Calculated properties

crystal, space group, system, functional, volume [Å³ per atom], measured
GaSb, R-3m, at 2 GPa, PBEsol, 22.2, -
h-boron nitride, -, under uniaxial strain of +1.5% in the [11̄00] direction, LDA, 8.7, unstrained BN (P63/mmc): volume = 9.04 Å³/atom (diffraction)